DFT results

| formula | symmetry | case | method | density of states within about 0.4 eV of the Fermi level [states/eV per atom] | spin polarisation near the Fermi level [%] | largest spin moment on one atom [μB] | experimental value |
|---|---|---|---|---|---|---|---|
| Mg2CrN3 | C2/c, monoclinic | - | PBEsol | 0.306 | 91.99 | 0.914 | - |
| hematophanite (Pb4Fe3O8Cl) | - | pressure: 3 GPa | AM05 | 0.431 | -50.16 | 3.598 | Pb4Fe3O8Cl (P4/mmm) at ambient pressure: ordered moment 3.94 μB (for Fe, 10 K, neutron powder diffraction) |